Computed values

As measured, CrN (Fm-3m) has a bulk modulus of 257 GPa (powder, 300 K, synchrotron X-ray diffraction in a large-volume press). rock-salt CrN (space group No. 225) was studied in PBE (remark: not the ground state; doubtful), where its K0 equals 198 GPa. Ge3N4 (space group P31c) was studied in PBE+D3 (remark: doubtful), where its hole effective mass mh* harmonically averaged over directions equals 1.367 m_0.